{"compound": "2H-tantalum(IV) sulfide", "space_group": "P6₃/mmc", "method": "r2SCAN+rVV10", "formation energy per atom [eV/atom]": -1.2, "lab value": "formation enthalpy = -354 kJ/mol (powder, Kubaschewski's thermochemical tables)"}
{"compound": "SrThP₂", "space_group": "I4₁/amd", "method": "r2SCAN+rVV10", "formation energy per atom [eV/atom]": -1.6}
{"compound": "Ac4SbS3", "space_group": "R-3m", "method": "r²SCAN", "formation energy per atom [eV/atom]": -2.1}
{"compound": "Re₂SiO₆", "space_group": "P3̄1m", "method": "r²SCAN", "formation energy per atom [eV/atom]": -2.0}
{"compound": "Na₂PdC₄", "space_group": "C2/m", "method": "HSE06", "formation energy per atom [eV/atom]": 0.3}
{"compound": "Cu₂ZnP₈", "space_group": "P2₁/c", "method": "r²SCAN", "formation energy per atom [eV/atom]": -0.2}
{"compound": "LiFe2GaRh2O8", "space_group": "P43212", "method": "r2SCAN+U", "formation energy per atom [eV/atom]": -1.6}
{"compound": "Zr₂SiS₂", "space_group": "P4/nmm", "method": "r²SCAN", "formation energy per atom [eV/atom]": -1.5}
{"compound": "rhombohedral sodium niobium oxide", "space_group": "R3c", "method": "r²SCAN", "formation energy per atom [eV/atom]": -2.7, "lab value": "NaNbO3 (Pbcm): formation enthalpy = -1315.9 kJ/mol (298 K)"}
{"compound": "Fe₈NiPd₃", "space_group": "P4/mmm", "method": "r²SCAN", "formation energy per atom [eV/atom]": 0.0}
{"compound": "ScGaTi₄Nb₂O₁₆", "space_group": "P2", "method": "r²SCAN", "formation energy per atom [eV/atom]": -3.1}
{"compound": "B₂AsP", "space_group": "I4̄2d", "method": "HSE06", "formation energy per atom [eV/atom]": -0.3}